DFT results

| Crystal | Symmetry | Case | Method | Remark | Result | experiment |
|---|---|---|---|---|---|---|
| Sc2Ir2O7 | Fd-3m | Cr substituting for Ir, 1 in 8 | r2SCAN | - | D(E) averaged from about 0.4 eV below to about 0.4 eV above EF 0.307 states/eV per atom; spin polarization near the Fermi level -44.66 %; total magnetic moment per cell 2.885 μ_B; maximum spin magnetic moment on a single atom 2.359 μ_B | - |
| orthorhombic ordered Ge0.4Si0.6C | Imm2, No. 44 | C_Ge^{0} defect (next to 2 C), 50-atom cell, from the pure elements | LDA | doubtful: it includes the strain energy of another functional's geometry | defect formation energy 0.53 eV | - |
| monoclinic In2Ga2BAs5 | Cm, No. 8 | V_As^{0} defect (site 5 of 5), 50-atom cell | r2SCAN | - | theoretical width of the largest electronic gap close to EF 0.302 eV; theoretical energy gap between occupied and unoccupied states 0.000 eV | - |
| Ca2LaAg2Ge2 | - | (11-20)-oriented film, about 11 Å thick (on the ordered crystal's own axes) | HSEsol | - | D(E) averaged from about 0.2 eV below to about 0.2 eV above EF 0.378 states/eV per atom | - |
| ScTiN | Pnma | - | LDA | - | theoretical bandgap energy 0.00 eV | - |
| Li4BaBi2 | R-3m | - | PBEsol | - | B0 28 GPa | - |
| tetragonal gallium orthotantalate | I41md, No. 109 | - | RS-DDH | - | theoretical width of the largest electronic gap close to EF 4.497 eV; theoretical energy gap between occupied and unoccupied states 4.497 eV | GaTaO4 (P2/c): band gap 4.61 eV (powder, diffuse reflectance) |
| monoclinic Ca6PdAu5 | C2/m, No. 12 | Zr_Ca defect (next to 6 Au and 2 Pd), 1 in 18 | r2SCAN | - | substitution energy 0.37 eV | - |
| 1T-silicon ditelluride | P-3m1, No. 164 | I_Te defect, 1 in 36 | mBEEF | doubtful: it includes the strain energy of another functional's geometry | substitution energy -0.49 eV | - |
| Ta4Mo | - | (100)-oriented film, about 11 Å thick ({210} on the underlying cubic axes), with Nb for the outermost Ta | WC | - | D(E) averaged from about 0.2 eV below to about 0.2 eV above EF 1.042 states/eV per atom | - |
| trigonal Ti3MoAl2(10-10) surface | P-3m1, No. 164 | 15.4 Å film | PBEsol | - | surface energy γ 2.44 J/m^2 | - |
| monoclinic AlSc2GaN4 | P2/m, No. 10 | - | HSE06 | - | theoretical bandgap energy 2.26 eV | - |
| triclinic K2In2IBr5 | P1, No. 1 | - | HISS+SOC | - | mixing energy relative to KInI3 and KInBr3 in the R3 structure 5.366 meV atom⁻¹ | - |
| triclinic Cu2CdSnSe3Te | P1, No. 1 | Bi_Sn defect, 1 in 5 | r2SCAN | - | theoretical width of the largest electronic gap close to EF 0.344 eV; theoretical energy gap between occupied and unoccupied states 0.000 eV | - |
| AlB2N3 | P63/mcm | sheet, 3 layers | r2SCAN+rVV10 | - | VBM depth below vacuum 5.55 eV | - |
| TiCr2 | Fd-3m | Co substituting for Cr, 6.25% Co | r2SCAN+rVV10 | - | D(E) averaged from about 0.4 eV below to about 0.4 eV above EF 0.671 states/eV per atom | - |
| tetragonal SrPt2GaGe(100) surface | P4/nmm, No. 129 | 6.5 Å film | HSE06 | - | WF 3.66 eV | - |
| rhombohedral Ga3AlP2Sb2(11-20) surface | R3m, No. 160 | 8.2 Å film | PBEsol | - | theoretical smallest direct gap 1.161 eV | - |
| rhombohedral Sr3YRhO6 | R-3c, No. 167 | Eu_Y defect, 1 in 4 | HSE06 | doubtful | theoretical width of the largest electronic gap close to EF 2.636 eV | - |
| triclinic B4TeSe3S4 | P1, No. 1 | - | HSE06+D3 | - | hole eff. mass (directional harmonic avg.) 0.859 m_0 | - |
| tetragonal Zr3In | I4/mmm, No. 139 | - | r2SCAN | - | D(E) averaged from about 0.4 eV below to about 0.4 eV above EF 0.881 states/eV per atom | - |
| NbTe4 | P4/mcc | (100) surface, 6.5 Å film | LDA | - | WF 4.77 eV | - |
| monoclinic ordered PbS0.25Se0.75(001) surface | P21/m, No. 11 | 12.1 Å film | WC | doubtful: it includes the strain energy of another functional's geometry | surface energy γ 0.28 J/m^2 | - |
| cubic MoFe2Al | Fm-3m, No. 225 | - | PBEsol | not the ground state | magnetic moment 0.20 μ_B/atom | - |
| rhombohedral germanium monophosphide | R-3m, No. 166 | 2D slab, 1 layer | HSE06+BSE | - | binding energy of the first direct exciton 0.502 eV; first bright exciton energy EX 2.328 eV | - |
| Ba2TiMnSe6 | - | (10-10)-oriented film, about 12 Å thick, with Te for the outermost Se | r2SCAN | - | WF 4.22 eV | - |
| Ga2PAs | - | (010) film, about 14 Å thick ({11-20} on the underlying hexagonal axes), with Sb for the outermost As | HSE06 | - | electron affinity χ 4.01 eV | - |
| tetragonal ZrFe2 | I41/amd, No. 141 | Sc_Zr defect, under -1.5% of biaxial strain in the (001) plane, 1 in 8 | PET-OMat-S (machine-learned potential) | - | substitution energy -0.05 eV | - |
| monoclinic Y3Sc3P2As3Sb | Cm, No. 8 | - | HSE06 | - | theoretical bandgap energy 0.00 eV | - |
| tetragonal Pd3NiCu2 | P4/mmm, No. 123 | N_i^{0} defect, 24-atom cell | r2SCAN | - | D(E) averaged from about 0.4 eV below to about 0.4 eV above EF 0.639 states/eV per atom; spin polarization near the Fermi level -29.19 %; total magnetic moment per cell 2.735 μ_B; maximum spin magnetic moment on a single atom 0.989 μ_B | - |
| monoclinic Mg6RhPt | C2/m, No. 12 | Pt_Mg^{0} defect (4-fold site), 32-atom cell, from the pure elements | PET-OMat-S (machine-learned potential) | - | defect formation energy -0.47 eV | - |
| monoclinic Mg3Ag2Ga9(100) surface | C2/m, No. 12 | 12.0 Å film | r2SCAN+SOC | doubtful: it includes the strain energy of another functional's geometry | surface energy γ 0.74 J/m^2 | - |